Calculated properties

crystal & symmetry & case & observed & theory & remark & highest optical phonon frequency at Γ [cm-1] \\
\hline
Y4Cu2ZnGa & R-3m & - & - & PET-OMat-S (machine-learned potential) & without LO-TO splitting & 161 \\
C$_2$N$_2$O$_3$ & Pnma & - & - & rVV10 & without LO-TO splitting & 2159 \\
Ge$_3$ZrO$_8$ & P$\bar{4}$2m & - & - & r2SCAN & without LO-TO splitting & 849 \\
Ag$_5$Pd$_3$ & P2/m & - & - & PBEsol & without LO-TO splitting & 201 \\
AgIn$_3$As$_2$Te$_2$ & P$\bar{4}$m2 & - & - & PBEsol & without LO-TO splitting & 209 \\
YCu$_2$AlGa & I4mm & - & - & SevenNet-l3i5 (machine-learned potential) & without LO-TO splitting & 307 \\
L10 NiPd & P4/mmm & - & - & PBEsol & without LO-TO splitting & 256 \\
Pt$_3$CuAl$_2$ & P3m1 & - & - & MACE-MPA-0 (machine-learned potential) & without LO-TO splitting & 360 \\
Y3Ru4Sb & R-3m & - & - & SevenNet-0 (machine-learned potential) & without LO-TO splitting & 171 \\
BaAuZn2Pb & I4mm & - & - & MACE-MPA-0 (machine-learned potential) & without LO-TO splitting & 149 \\
Al$_5$AgSeS$_7$ & R3m & - & - & PET-OMat-S (machine-learned potential) & without LO-TO splitting & 442 \\
PbGe$_7$ & P$\bar{4}$m2 & - & - & GFN1-xTB (tight binding) & without LO-TO splitting & 215 \\
Al$_3$PAs$_2$ & P$\bar{3}$m1 & - & - & PET-OMat-S (machine-learned potential) & without LO-TO splitting & 300 \\
Ta$_{10}$Nb$_3$ & P$\bar{1}$ & - & - & PET-MAD-S 1.6 (machine-learned potential) & without LO-TO splitting & 168 \\
BN & F$\bar{4}$3m & under biaxial strain of +1% in the (111) plane & unstrained BN (zinc blende (cubic), F-43m): highest zone-centre phonon 1056 cm⁻¹ (Raman scattering) & PBEsol & without LO-TO splitting & 1046 \\
BaVAsO$_6$ & P312 & - & - & PET-MAD-S 1.6 (machine-learned potential) & without LO-TO splitting & 730 \\
CaCdMo$_2$O$_8$ & I$\bar{4}$ & - & - & PBEsol & without LO-TO splitting & 864 \\
Mg2TaN3 & C2/c & - & - & MACE-MPA-0 (machine-learned potential) & without LO-TO splitting & 702 \\
RuNi$_7$Si$_8$ & Cm & - & - & PET-OMat-S (machine-learned potential) & without LO-TO splitting & 434 \\
Rh2MnSe6 & C2/m & - & - & PET-OMat-S (machine-learned potential) & without LO-TO splitting & 285 \\
Ga2AlAs3 & F222 & - & - & PET-OMat-S (machine-learned potential) & without LO-TO splitting & 259 \\
cubic Na$_3$SbSe$_4$ & - & - & - & PBEsol & without LO-TO splitting & 248 \\
C$_3$H$_{20}$Cl$_2$N$_2$O$_5$Pt & P$\bar{1}$ & under 0.5 GPa & - & r2SCAN+D3(BJ) & without LO-TO splitting & 3778 \\
Cs$_2$TiWN$_4$ & I$\bar{4}$ & - & - & PBEsol & without LO-TO splitting & 1075 \\
TiTaCo$_4$Ir$_2$ & Pmm2 & - & - & PET-OMat-S (machine-learned potential) & without LO-TO splitting & 266 \\
IrAu$_3$ & Pm$\bar{3}$m & - & - & PET-OMat-S (machine-learned potential) & without LO-TO splitting & 155 \\
ordered W$_{0.5}$Mo$_{0.5}$O$_3$ & Cmmm & - & - & MACE-MPA-0 (machine-learned potential) & without LO-TO splitting & 988 \\
MnCoNi$_6$ & Pmm2 & - & - & MEAM (force field) & without LO-TO splitting & 296 \\
Co$_2$PtAl$_4$ & R$\bar{3}$m & - & - & MACE-MPA-0 (machine-learned potential) & without LO-TO splitting & 338 \\
Ti$_2$Cu$_3$Ga & Cmmm & - & - & PBEsol & without LO-TO splitting & 272 \\
Li$_2$PbO$_3$ & Cmc2$_1$ & - & - & PBEsol & without LO-TO splitting & 591 \\
Cu$_5$Al$_3$ & P3m1 & - & - & PET-OMat-S (machine-learned potential) & without LO-TO splitting & 340 \\